First-principles data

InB2P2Sb (space group P3m1) / r2SCAN / min. optical phonon freq. at Γ (imag. as negative): 63.98 1/cm
ZrAs (space group R3m, rhombohedral) / PBEsol / density of states within about 0.2 eV of the Fermi energy: 0.266 states/eV per atom / mean Fermi speed: 3.245 10⁵ m/s / direction-averaged Drude plasma frequency: 1.819 eV / in-plane Drude plasma frequency: 1.946 eV / bare c-axis plasma frequency ω$_p$,c: 1.534 eV / product of resistivity and electron mean free path, averaged over directions: 50.04 10⁻¹⁶ Ω m²
CdIn$_2$GeSbAs$_3$ (space group Cm, monoclinic) / r2SCAN (remark: without LO-TO splitting) / ω$_{max}$(Γ): 249 1/cm
SrNiGeN (space group P4/nmm) / SevenNet-0 (machine-learned potential) / modulus of rigidity (Hill average): 26.01 GPa / aggregate Young's modulus Y (VRH): 69.61 GPa / second-order elastic constant C$_{11}$: 89.25 GPa / second-order elastic constant C$_{12}$: 53.59 GPa / second-order elastic constant C$_{13}$: 63.18 GPa / second-order elastic constant C$_{33}$: 118.4 GPa
Y$_2$AlGaW$_2$O$_{12}$ (space group P-3, trigonal) / HSE06 / calculated band gap E$_g$: 4.8 eV
TiSb$_2$O$_6$F$_2$ (space group P-3, trigonal) / r2SCAN+D3(BJ) / volume per atom: 15 Å³ per atom
HgTe (space group F-43m, cubic), ε$_{biax}$ = +2.4% in the (001) plane / SOGGA / volume per atom: 35 Å³ per atom [experimental value: unstrained HgTe (F-43m): volume = 33.50 Å³/atom (diffraction)]
MoRu$_2$ (space group Cmcm, orthorhombic) / PBEsol / min. optical phonon freq. at Γ (imag. as negative): 110.5 1/cm
HfGeO$_4$ (space group Cmmm, orthorhombic), +3% (001) biaxial strain, out-of-plane dimension fixed / r2SCAN / min. optical phonon freq. at Γ (imag. as negative): 140.2 1/cm
WH (space group P6$_3$/mmc, hexagonal) / HISS+SOC / volume per atom: 9 Å³ per atom
Pt$_5$GeSi$_3$ (space group Amm2, orthorhombic), at the lattice parameters of Pt$_5$PdSi$_3$ / r2SCAN / calculated band gap E$_g$: 0.0 eV
Mg$_3$BeO$_4$ (space group Cm, monoclinic) / r2SCAN / density: 2.898 g cm⁻³ / ⟨d$_{NN}$⟩: 1.805 angstrom / a-axis length: 10.98 angstrom / b: 3.189 angstrom / c: 5.479 angstrom / conventional unit cell angle β: 119.4 deg
InAl$_3$P$_4$ (space group P3m1, trigonal), shear strain of +6.75% between the [0001] and [1-100] directions / HISS / calculated band gap E$_g$: 2.3 eV
Sc$_5$AgS$_8$ (space group F-43m, cubic) / TASK / calculated direct gap E$_g$,dir: 2.148 eV
Sr$_2$Au$_3$Ge (space group R-3m, rhombohedral), ε$_{biax}$ = -1.5% in the (0001) plane / PBEsol (remark: without LO-TO splitting) / ω$_{max}$(Γ): 168 1/cm
CrB-type SrSi (space group Cmcm) / PET-OMAD-S (machine-learned potential) / modulus of rigidity (Hill average): 28.13 GPa / aggregate Young's modulus Y (VRH): 69.25 GPa / ω$_{max}$(Γ) of the simulation cell: 355.1 1/cm / Voigt-Reuss-Hill Poisson ratio ν$_{VRH}$: 0.231 / longitudinal wave speed c$_L$ in a polycrystal: 4.729 km/s / v$_t$ (polycrystal): 2.798 km/s